First-principles data

Calculations on a freestanding sheet of GeSb₂Se₂Te₂ (R3m) (1 layer) with LDA (remark: doubtful: it includes the strain energy of another functional's geometry) yield a formation energy of -0.08 eV/atom.

Calculations on RuCuAl4 (I422) with MACE-MPA-0 (machine-learned potential) yield a formation energy of -0.39 eV/atom.

With PBEsol, we obtain for Mn₂GaB (Pmn2₁) a formation energy of -0.06 eV/atom.

Calculations on tetragonal NaNbO₃ (P4/mbm) with MACE-MPA-0 (machine-learned potential) yield a formation energy of -2.57 eV/atom. As measured, NaNbO3 (rhombic, Pbcm) has a formation enthalpy of -1325 kJ/mol (298 K).

With PBEsol, we obtain for Ca₆As₂Cl₃Br₃ (P4̄m2) a formation energy of -1.98 eV/atom.

Calculations on InGaN2 (P3m1) with PBE+D4 (remark: doubtful: it includes the strain energy of another functional's geometry) yield a formation energy of -0.22 eV/atom.

Calculations on Al₂InGaTe₄ (I222) with PET-OMat-S (machine-learned potential) yield a formation energy of -0.19 eV/atom.

With PET-OMat-S (machine-learned potential), we obtain for Ni2Al5 (R-3m) a formation energy of -0.27 eV/atom.

With SevenNet-0 (machine-learned potential), we obtain for Zr₂SiGeO₈ (Pmmm) a formation energy of -2.54 eV/atom.

Calculations on Ga₃AsSb₂ (I4̄m2) with PET-OMat-S+D3(BJ) (machine-learned potential) yield a formation energy of -0.13 eV/atom.

With PBE+D3(BJ), we obtain for gamma-Si3N4 (Fd-3m) (remark: doubtful: it includes the strain energy of another functional's geometry) a formation energy of -1.27 eV/atom. When it is measured, the formation enthalpy is -776 kJ/mol (powder, oxide melt drop solution calorimetry).

With r2SCAN, we obtain for InGa₂Al₃P₆ (Cm) (remark: doubtful: it includes the strain energy of another functional's geometry) a formation energy of -0.60 eV/atom.

Calculations on PtNiSi₂ (Pmn2₁) with PBEsol (remark: doubtful: it includes the strain energy of another functional's geometry) yield a formation energy of -0.63 eV/atom.

With SevenNet-l3i5 (machine-learned potential), we obtain for Zn₃CdO₄ (P4̄3m) a formation energy of -1.30 eV/atom.

Calculations on Sc₃CuS₃Se₂ (P6̄2m) with PBE yield a formation energy of -1.20 eV/atom.

With PBE, we obtain for AlVC2 (R3m) (remark: doubtful: it includes the strain energy of another functional's geometry) a formation energy of 0.09 eV/atom.

Calculations on AgBiI4 (Imma) with MS2 (remark: doubtful: it includes the strain energy of another functional's geometry) yield a formation energy of -0.44 eV/atom.

Calculations on ZnCl2 (I-42d) with PBEsol yield a formation energy of -1.17 eV/atom. Experiment gives ZnCl2 (I-42d) a formation enthalpy of -415.3 kJ/mol (α, 298 K).

Calculations on TaNb₂W₃C₅ (Cm) with optB88-vdW yield a formation energy of -0.33 eV/atom.

Calculations on CaMg₂Bi₂ (P3̄m1) with PBE yield a formation energy of -0.55 eV/atom.

Calculations on InGaS₂ (P6̄m2) with PET-OMat-S+D3(BJ) (machine-learned potential) yield a formation energy of -0.64 eV/atom.

With PBE+D3(BJ), we obtain for BiSbSeTe₂ (C2/m) a formation energy of -0.24 eV/atom.

With SevenNet-0 (machine-learned potential), we obtain for Ti₂SiO₆ (C2) a formation energy of -2.98 eV/atom.

With r2SCAN, we obtain for Cu₄Br₃Cl (P4̄3m) a formation energy of -0.45 eV/atom.

Calculations on Mg₃Zn₅Te₈ (Cm) with PET-MAD-S 1.6 (machine-learned potential) yield a formation energy of -0.76 eV/atom.

Calculations on zinc-blende SiGe (F-43m) with PBEsol (remark: doubtful: it includes the strain energy of another functional's geometry) yield a formation energy of 0.03 eV/atom.

With PBEsol, we obtain for Sn2Sb2SeTe4 (Cm) a formation energy of -0.17 eV/atom.

Calculations on Ca₂Y₂CAs₂ (P6̄m2) with PBE (remark: doubtful: it includes the strain energy of another functional's geometry) yield a formation energy of -0.65 eV/atom.

Calculations on Al₄Sb₃P (P4̄3m) with PET-OMat-S+D3(BJ) (machine-learned potential) yield a formation energy of -0.15 eV/atom.

Calculations on α-PbO2-type SnO2 (Pbcn) with PBEsol (remark: doubtful: it includes the strain energy of another functional's geometry) yield a formation energy of -1.80 eV/atom. In experiments on SnO2 (P42/mnm), the formation enthalpy is -2.0066 eV/atom (298 K, combustion calorimetry).

Calculations on a sheet of Al3GaTe2Se2 with PET-OMAD-S (machine-learned potential) yield a formation energy of -0.43 eV/atom.

Calculations on MgO (F4̄3m) with PBEsol (remark: doubtful: it includes the strain energy of another functional's geometry) yield a formation energy of -2.64 eV/atom. Measurements on MgO (Fm-3m) find a formation enthalpy of -601.7 kJ/mol (298 K, Kubaschewski thermochemical tables).